Zn3S2Se in P63mc, No. 186, at 4 GPa by HSE06 hybrid DFT -> calculated E_g 3.06 eV
SnBa2GeO6 in P4/mmm, No. 123 by rigid-ion Morse (force field) -> bulk modulus K 167 GPa
Pt3W2 in P3m1, No. 156, at 12 GPa by DFT (PBEsol) -> DOS within ~0.2 eV of E_F 0.761 states/eV per atom
HfZr2CoNi2Al3 in Amm2 by DFT (PBEsol) -> volume 15.4 Å³/atom
GaAlN2 in P3m1, No. 156, -2.4% uniaxial strain along [0001] by SCAN -> volume 10.9 Å³/atom
Ni2Pt7 in P-31m, No. 162, no spin by DFT-LDA -> DOS within ~0.4 eV of E_F 1.722 states/eV per atom
Nb8Pt in Fmmm by MACE-MPA-0 (machine-learned potential) -> lowest zone-center optical phonon frequency (negative if imaginary) 89.97 cm-1
Al7P5As2 in I-4m2, No. 119 by DFT (PBEsol) (remark: doubtful) -> average electron effective mass 0.42 m₀
V2WCN2 in I4/mmm, No. 139 by r2SCAN meta-GGA -> calculated E_g 0.00 eV
Al5PtFe4 in P4/mmm, No. 123 by MACE-MPA-0 (machine-learned potential) -> bulk modulus K 154 GPa
palladosilicide (palladium silicide), -1% biaxial strain in the (10-10) plane by HISS -> volume 13.8 Å³/atom [measured: unstrained Pd2Si (P-62m): volume 13.94 Å³/atom (diffraction)]
C34H42N6NiS4 in P-1, No. 2 by HSE06+D3(BJ) -> calculated minimum direct band gap 1.318 eV
Ag2Cd2InGa in Pm, +1.2% biaxial strain in the (001) plane by DFT (PBEsol) -> volume 19.5 Å³/atom
BaYPdNiO5 in P4mm by PET-OMat-S (machine-learned potential) -> elastic tensor component C44 26.03 GPa, ν_VRH 0.327, polycrystalline longitudinal sound velocity 5.360 km/s, speed of sound (shear waves, polycrystal) 2.717 km/s, Debye temperature from elastic wave velocities 380.2 K
1T-platinum disulfide, +6.75% shear strain between [11-20] and [0001] by GFN1-xTB (tight binding) (remark: doubtful: it relaxed to a cell whose proportions differ from the given one's by over 8%) -> ΔE vs. the undeformed cell -141.7 meV/atom, shear stress σ_s 6.117 GPa
In4NSb3 in I-42m, No. 121 by DFT (PBEsol) -> volume 28.5 Å³/atom